Calculated properties

When CaMnSi (P4/nmm) is measured, a = 4.172, c = 7.121 Å (powder, neutron diffraction at low temperature). tetragonal CaMnSi (P4/nmm) was studied in DFT (PBEsol), where its lattice constant a equals 3.902 Å, its unit-cell edge length c equals 7.556 Å, its mass density equals 3.554 g cm⁻³ and its mean nearest-neighbour distance equals 2.571 Å. orthorhombic FeIr2Sn3 (Cmmm) (on the lattice of FeCo2Sn3) was studied in DFT (PBEsol), where its density of states N(E) averaged over approximately EF ± 0.2 eV equals 0.806 states/eV per atom, its spin polarization around the Fermi energy equals -65.49 % and its maximum site-projected spin moment equals 1.342 μB. tetragonal ordered PbHf0.5Ti0.5O3 (P4/mmm) was studied in DFT (PBEsol), where its lattice constant a equals 5.662 Å, its unit-cell edge length c equals 4.039 Å, its mass density equals 9.449 g cm⁻³ and its mean nearest-neighbour distance equals 2.145 Å. rhombohedral ZnIn2SiO6 (R-3) (+3% biaxial strain in the (0001) plane) was studied in DFT (PBE), where its strain along the (0001) plane normal equals -1.322 %. monoclinic HfSnS2Se2 (Pm) was studied in HSEsol, where its calculated energy gap equals 0.00 eV. monoclinic ordered In0.5Ga0.5AlO3 (Cm) (-2% biaxial strain in the (010) plane) was studied in DFT (PBEsol), where its strain energy per atom equals 8.822 meV/atom and its average in-plane stress (tensile positive) equals -6.535 GPa. Within DFT (PBEsol), orthorhombic Ca2OI2 (Cmmm) is found to have a softest optical mode frequency at q = 0 (negative if unstable) of -55.77 1/cm. ScZnGaO4 (R3m) (on the lattice of ScZnInO4) was studied in AM05, where its calculated energy gap equals 1.40 eV. CsCl-type SbIn was studied in DFT (PBE), where its density of states N(E) averaged over approximately EF ± 0.2 eV equals 0.592 states/eV per atom, its average vF equals 11.43 10⁵ m/s, its direction-averaged Drude plasma frequency equals 9.262 eV and its direction-averaged resistivity scaling figure of merit (ρ0λ) equals 7.197 10⁻¹⁶ Ω m². In experiments on PbS (Fm-3m), the volume is 25.91 Å³/atom (150 K, diffraction). Within SevenNet-0 (machine-learned potential), galena (PbS) (Fm-3m) is found to have a volume per atom of 27.1 Å3/atom. Within DFT (PBEsol), cubic MnCo3 (Pm-3m) is found to have a bulk modulus of 188 GPa. Within PET-OMat-S (machine-learned potential), tetragonal Mn2Pd3Ni3 (P4mm) is found to have a softest optical mode frequency at q = 0 (negative if unstable) of 113.0 1/cm. Within DFT (r2SCAN), CsCl-type LiAu (Pm-3m) (+3% biaxial strain in the (111) plane) (remark: doubtful) is found to have a lattice constant a of 3.130 Å, a longest Li bond length in the first coordination shell of 2.735 Å and a strain along the (111) plane normal of -1.148 %. Measurements on MgH2 (P42/mnm) find a volume of 10.27 Å³/atom (diffraction). alpha-PbO2-type MgH2 (started as Pbcn) was studied in DFT (PBEsol), where its volume per atom equals 9.8 Å3/atom. CuPt-ordered In0.5Ga0.5Sb (R3m) was studied in DFT (PBE), where its volume per atom equals 33.3 Å3/atom. Within revPBE, trigonal CsAg3O2 (P-3m1) is found to have a volume per atom of 30.2 Å3/atom.